Computed values

* copper zirconate (CuZrO$_3$) (P2$_1$): r2SCAN volume per atom 11 Å3/atom
* Fe$_8$CoP (P6$_3$/mmc): r2SCAN volume per atom 12 Å3/atom
* Fe$_2$AlC (R-3m): PBEsol volume per atom 10 Å3/atom
* NaSbBrF$_3$ (R-3): r2SCAN volume per atom 21 Å3/atom
* Li$_2$Ru$_2$B$_3$ (I4/mmm): r2SCAN volume per atom 13 Å3/atom
* La$_3$Sm$_2$ErTh$_5$O$_{17}$ (R3m): r²SCAN0 volume per atom 16 Å3/atom
* Ag$_2$Nb$_2$S$_5$ (P2$_1$/m): r²SCAN+rVV10 volume per atom 19 Å3/atom
* strontium tetraborate (SrB$_4$O$_7$) (Pnma): HSE06 volume per atom 8 Å3/atom; vs experiment: SrB4O7 (Pmn21): volume = 8.37 Å³/atom (diffraction)